First-principles data

crystal, symmetry, case, functional, remark, result, experiment
C15 V₂Ta, -, -, r²SCAN, doubtful, electron-phonon coupling constant λ 1.172; electron mean free path at 300 K 1.418 nm, -
CsCl-type TiRu, -, -, r²SCAN, -, electron-phonon coupling constant λ 0.129; electron mean free path at 300 K 37.11 nm, -
TaNbMo2, Fm-3m, on the lattice of TaWMo2, PBEsol, -, electron-phonon coupling constant λ 0.259; electron mean free path at 300 K 17.37 nm, -
cubic rhenium trioxide, -, -, PBEsol, doubtful, electron-phonon coupling constant λ 0.186; electron mean free path at 300 K 28.23 nm, -
B2 ScCd, Pm-3m, -, r²SCAN, -, electron-phonon coupling constant λ 0.256; electron mean free path at 300 K 6.616 nm, -
rock-salt indium monotelluride, -, -, r²SCAN, -, electron-phonon coupling constant λ 0.801; electron mean free path at 300 K 5.201 nm, "electron–phonon coupling constant = 0.63 (cubic rocksalt, by McMillan's formula, specific heat with McMillan formula)"
CaGe, Cmcm, -, PBEsol, -, electron-phonon coupling constant λ 0.296; electron mean free path at 300 K 8.305 nm, -
B2 WMo, Pm-3m, -, PBEsol, -, electron-phonon coupling constant λ 0.355; electron mean free path at 300 K 14.22 nm, -
CaF2-type platinum dialuminide, -, -, PBEsol, -, electron-phonon coupling constant λ 0.404; electron mean free path at 300 K 13.45 nm, -
cubic Laves phase lanthanum dialuminide, -, -, r²SCAN, -, electron-phonon coupling constant λ 0.653; electron mean free path at 300 K 4.239 nm, -
lanthanum monohydride, P6₃/mmc, -, r²SCAN, doubtful, electron-phonon coupling constant λ 0.503, -
body-centered cubic sodium, -, "+1% biaxial strain in the (110) plane, other dimensions held", PBEsol, -, electron-phonon coupling constant λ 0.194; electron mean free path at 300 K 35.86 nm, unstrained Na (Im-3m): electron–phonon coupling constant = 0.16 (recommended thermodynamic lambda)